DFT results

Task: estimate the HISS result for Li4O5Te (I4/m, #87).
Answer: calculated smallest direct gap 5.834 eV

Task: estimate the BEEF-vdW result for CoCu7 (I4/mmm, #139).
Answer: magnetic moment 0.00 μB per atom

Task: estimate the r²SCAN result for O11Sr4Zr4 (Amm2, #38).
Answer: density 5.292 g/cm³, mean distance to the nearest neighbour 2.191 Å, lattice constant a 8.354 Å, lattice constant b 8.164 Å, lattice constant c 8.201 Å and mean distance from the Zr site to its first shell of neighbours 2.092 Å

Task: estimate the mBEEF result for C10H6In2F4N4 (C2/m, #12) (remark: doubtful: it includes the strain energy of another functional's geometry).
Answer: formation energy -0.31 eV per atom

Q: What does PBEsol give for CsCrTe2 (R3m) (at 2 GPa)?
A: The magnetic moment is 0.75 μB per atom.

Q: What does HSE06 give for C16 Al2Cu (-2.25% uniaxial strain along [100], other dimensions held)?
A: The calculated band gap is 0.00 eV.
Experiment gives unstrained Al2Cu (Al2Cu type, I4/mcm) a band gap of 0 eV (a metal, no gap).

Task: estimate the r²SCAN result for C3Mg2 (Pnnm, #58).
Answer: lattice constant a 5.259 Å, lattice constant b 6.392 Å, lattice constant c 3.711 Å, density 2.253 g/cm³ and mean distance to the nearest neighbour 1.670 Å
When it is measured, a = 5.279 Å (powder X-ray diffraction, on the paper's own axes) and the density is 2.204 g/cm³ (X-ray).

Task: estimate the PBEsol result for Y8AlSb3Te4 (R-3m).
Answer: density of states within about 0.4 eV of the Fermi level 0.366 states/eV per atom

Task: estimate the vdW-DF-C09 result for Bi2Mg4O (I4/mmm, #139).
Answer: formation energy -1.00 eV per atom

Task: estimate the r2SCAN+rVV10 result for Co2NiPtSi4 (Amm2, #38).
Answer: density of states within about 0.2 eV of the Fermi level 0.241 states/eV per atom, spin polarisation near the Fermi level -32.51 % and largest spin moment on one atom 0.551 μB

Task: estimate the r²SCAN result for Co3FeGe (Cmcm, #63) (at 4 GPa).
Answer: magnetic moment 1.50 μB per atom

Q: What does PBEsol give for HfGe2 (Cmcm)?
A: The volume is 17.4 Å³ per atom.
As measured, it has a volume of 18.03 Å³/atom (diffraction).

Task: estimate the r²SCAN result for B2PbSe4 (I422, #97) (remark: doubtful).
Answer: electron effective mass 0.40 electron masses

Q: What does r²SCAN give for SrGeZnSb2 (Cmc21)?
A: The volume is 27.8 Å³ per atom.

Q: What does MACE-MPA-0 (machine-learned potential) give for Co2FeRuY4 (Pm, #6) (+0.75% biaxial strain in the (010) plane)?
A: The energy relative to the unstrained cell is 0.794 meV/atom and the mean in-plane stress, positive in tension is 0.797 GPa.

Q: What does r2SCAN+D4 give for AgAl2CuSe4 (Amm2, #38)?
A: The energy relative to the I-42m order is 10.62 meV/atom.